{"formula": "CoCuGeSi", "sg": "Pmc2_1", "case": "-1.2% strain applied along the [010] axis", "xc": "AM05", "V/N [Å³ per atom]": 12.8}
{"formula": "B1 lithium chloride", "case": "+0.8% strain applied along the [001] axis", "xc": "DFT-PBEsol", "V/N [Å³ per atom]": 16.3, "measured": "unstrained LiCl (Fm-3m): volume = 17.00 Å³/atom (diffraction)"}
{"formula": "WOS", "sg": "Cmmm", "xc": "DFT-PBEsol", "V/N [Å³ per atom]": 14.1}
{"formula": "In3Ga2P2As3", "sg": "R3m", "case": "at 2 GPa", "xc": "GFN1-xTB (tight binding)", "V/N [Å³ per atom]": 24.5}